DFT results

Q: What does PBEsol give for O$_4$TiV (Pnc2) (-2.4% isotropic strain within the (100) plane)?
A: The net magnetic moment is 0.17 μB/atom.

Q: What does PBEsol give for Cd$_2$O$_4$Si (Pbam)?
A: The density is 6.931 g/cm³, the mean distance to the nearest neighbour is 1.940 Å, the lattice constant a is 5.421 Å, the lattice constant b is 9.632 Å, the lattice constant c is 2.908 Å and the mean distance from the Cd site to its 5 nearest neighbours is 2.288 Å.

Q: What does PBEsol give for Ti5WC3 (Cm)?
A: The lattice constant a is 15.71 Å, the lattice constant b is 3.056 Å, the lattice constant c is 4.977 Å, the density is 6.701 g/cm³, the mean distance to the nearest neighbour is 2.076 Å and the β of the conventional cell is 107.7 °.

Task: estimate the rev-vdW-DF2 result for a sheet of ScSbTe3.
Answer: ionization energy 5.26 eV

Q: What does TPSS give for rock-salt SSn?
A: The volume is 24.6 Å³/atom.
As measured, it has a volume of 24.39 Å³/atom (diffraction).

Q: What does PET-OMat-S+D3(BJ) (machine-learned potential) give for ordered InSe$_{0.5}$S$_{0.5}$ (P$\bar{6}$m2) (remark: without LO-TO splitting)?
A: The highest zone-center phonon frequency is 271 cm-1.

Task: estimate the PBEsol result for CNTi$_4$V$_2$ (P$\bar{3}$m1).
Answer: formation energy -0.63 eV/atom

Task: estimate the PBE result for Cd$_5$Hg$_3$S$_7$Se (R3m) (under uniaxial strain of +1.5% in the [0001] direction).
Answer: calculated band gap 0.00 eV